Sc4InN5 (space group I4/m) by r²SCAN -> shear elastic modulus 146 GPa, elastic modulus (E) 354 GPa
CuHgTeBr (space group Pmma) by r²SCAN -> shear elastic modulus 10 GPa, elastic modulus (E) 27 GPa
NbO2 (space group I41/amd) by r²SCAN -> formation enthalpy -2.72 eV atom⁻¹ [measured: NbO2 (I41/a): formation enthalpy -796.2 kJ/mol (298 K)]
Sr3Pr4O9 (space group P-3m1) by r2SCANh (remark: 4f levels left out) -> theoretical bandgap energy 4.96 eV
Cr3Ir2Au2 (space group I4/mmm) by r²SCAN -> density 14.89 g/cm3, formation energy ΔEcp relative to the most competing phases 38 meV per atom, atomisation energy per atom 4.66 eV atom⁻¹, Fermi-level density of states 0.80 per eV per atom
AgCr2F7 (space group P-1) by r²SCAN -> formation enthalpy -2.69 eV atom⁻¹
Li12Ag12Cu10Se3I32 (space group P3) by r2SCAN+rVV10 -> density 4.90 g/cm3, formation energy ΔEcp relative to the most competing phases 64 meV per atom, atomisation energy per atom 2.79 eV atom⁻¹, Fermi-level density of states 0.16 per eV per atom
MgIrSn (space group F-43m) by r²SCAN -> magnetic moment 0.00 μB per atom
Na6LiAl3Ge2O12 (space group P1) by derived from HSE06, and from the study of self-trapping (r2SCAN, with the carrier's self-interaction removed), with any spin-orbit correction -> theoretical separation of the self-trapped hole level from the CBM (any SOC correction included in the gap) 2.03 eV
(10-11) InPaO3 surface (space group R3m) by r2SCAN+rVV10 (remark: may be polar) -> surface energy σ 1.04 J m-2
Nb4MoC5 (space group I4/m) by r²SCAN -> magnetic moment 0.00 μB per atom
Nb3VO6(SO4)4 (space group P1) by r2SCAN+rVV10 -> bulk modulus 41 GPa
RbAgHfTe3 (space group Cmcm) by r2SCAN+rVV10 -> volume per atom 31.1 Å3/atom [measured: RbAgHfTe3 (P21/m): volume 31.51 Å³/atom (diffraction)]
MgCdS2 (space group P-4m2) by HSE06 -> theoretical bandgap energy 3.16 eV
Ca6MgCu22 (space group Fm-3m) by r²SCAN -> density 6.01 g/cm3, formation energy ΔEcp relative to the most competing phases 27 meV per atom, atomisation energy per atom 3.53 eV atom⁻¹, Fermi-level density of states 0.33 per eV per atom
lutetium sesquisulfide (space group Pnma) by r2SCAN+rVV10 -> shear elastic modulus 50 GPa, elastic modulus (E) 128 GPa